compound	symmetry	system	functional	result	measured
C5FeSe5	No. 15	+2% biaxial strain in the (100) plane	MS-PBEl	computed smallest direct gap 1.841 eV	-
NaLiRaSnSe4	No. 82	-0.8% biaxial strain in the (001) plane	HSE06	computed smallest direct gap 3.027 eV; median energy of the optical transitions 6.460 eV; energy relative to the unstrained cell 0.765 meV/atom; mean in-plane stress, positive in tension -0.505 GPa	-
C18H10Cl2	P-1	at 2 GPa	HSE06+D3(BJ)	computed smallest direct gap 1.621 eV; hole mass (harmonic mean over directions) 2.195 m_e	-
C2H4N2Te2	P21/c	-	LAK	computed smallest direct gap 1.345 eV	-
double perovskite strontium aluminum niobate	-	+2.4% uniaxial strain along [111]	r²SCAN	computed smallest direct gap 3.398 eV	-
In2ZrCl6	No. 162	-	SCAN0	computed smallest direct gap 3.965 eV	-
Zn2Cd2SSe3	No. 113	-	MS2	computed smallest direct gap 1.251 eV	-
InGaAl2N4	No. 156	-	AK13	computed smallest direct gap 1.885 eV	-
BaGe2As2	P42mc	+3% shear strain between [001] and [100]	HSE06	computed smallest direct gap 0.965 eV; energy relative to the unstrained cell 2.418 meV/atom; shear stress 0.965 GPa	-
MgHg3SSe3	No. 156	-	M06-SX	computed smallest direct gap 0.779 eV	-
Ga2BN3	No. 44	at 10 GPa	revTPSS	computed smallest direct gap 2.723 eV	-
Na2BaSiSe4	No. 121	-	HSEsol	computed smallest direct gap 3.117 eV	-
Cs3K2AgSb2	R-3m	-2.4% biaxial strain in the (10-10) plane	sX-LDA	computed smallest direct gap 1.482 eV	-
thortveitite (Sc2Si2O7)	C2/m	at 3 GPa	r2SCAN0	computed smallest direct gap 7.872 eV	-
arsenic(III) sulfide (As2S3)	No. 2	-1% biaxial strain in the (001) plane	MGGAC	computed smallest direct gap 2.861 eV	unstrained As2S3 (phase not stated): smallest direct gap = 2.9 eV (single crystal, 10 K, strong direct-transition edge, optical absorption)
NiCdF6	R-3	+2% uniaxial strain along [0001], other dimensions held	HSE06	computed smallest direct gap 3.828 eV; hole mass (harmonic mean over directions) 3.480 m_e	-
tetragonal lanthanum vanadate	No. 141	+1% uniaxial strain along [100]	HSE06	computed smallest direct gap 4.582 eV	-
C6H18SSi2	No. 15	at 2 GPa	EV93	computed smallest direct gap 5.846 eV	-
Y3GaO6	No. 36	at 10 GPa	HSE06	computed smallest direct gap 5.772 eV; median energy of the optical transitions 11.37 eV	Y3GaO6 (Cmc21) at ambient pressure: band gap = 5.49 eV (powder, UV-visible absorption)
fluorine (F)	No. 64	at 2 GPa	HSE06+D3	computed smallest direct gap 6.382 eV	-
In8AlGaP6Sb4	No. 5	-	HSE03+SOC	computed smallest direct gap 0.350 eV	-
SrTaH7	No. 11	at 6 GPa	HSE06	computed smallest direct gap 2.297 eV	-
CdPbSSe	R3m	-	PBE0	computed smallest direct gap 2.648 eV	-
C7H6N4S	P-1	at 1 GPa	DD-RSH-CAM	computed smallest direct gap 4.164 eV	-